formula & symmetry & experiment & method & remark & result \\
\hline
Cs₂ScInF₆ & #225 & - & HSE06 hybrid DFT & - & theoretical electronic band gap 5.0 eV \\
LaLu3O6 & Pmc21 & - & r2SCAN meta-GGA & - & net spin moment 0.0 μB/atom \\
Ag₃VSe₄ & #215 & - & DFT (PBE) & - & enthalpy of formation -0.3 eV/atom \\
Ba₇Fe₂O₁₀ & #139 & - & PET-OMat, harmonic, on a structure that the potential relaxed and DFT didn't & - & MLIP-predicted lowest ω_opt(Γ) (< 0 if imaginary) 31 1/cm; ML-potential frequency of the top Gamma-point phonon excluding the LO shift 583 1/cm; phonon ω_min over cell-doubling q (ML potential, < 0 if imaginary) 18 1/cm; largest imaginary phonon frequency from a machine-learning potential (given as negative, 0 if none) 0 1/cm; maximum phonon frequency (machine-learning potential) 627 1/cm; average vibrational frequency calculated with a machine-learned force field 208 1/cm \\
Cs₂Co₂O₅ & #66 & - & r²SCAN+U & - & highest magnetic moment on any atom 2.78 μB; magnetisation μ_0M 0.00 T; energy change from FM to the most stable non-FM ordering -468 meV per magnetic atom \\
Pt5IrO8 & P-4m2 & - & r2SCAN meta-GGA & the magnetic order is undecided & highest magnetic moment on any atom 0.41 μB; magnetisation μ_0M 0.07 T; unsigned degree of spin polarisation at E_F 2 %; energy change from FM to the most stable non-FM ordering 3.1 meV per magnetic atom \\
SrZnO2 & I-42d & SrZnO2 (Pnma): band gap = 3.95 eV (nanostructure, optical absorption edge) & DFT (PBE) & - & theoretical direct band gap 1.93 eV \\
Cr3AlSi5 & C2 & - & DFT (PBE) & - & shear modulus G 145 GPa; tensile modulus 345 GPa \\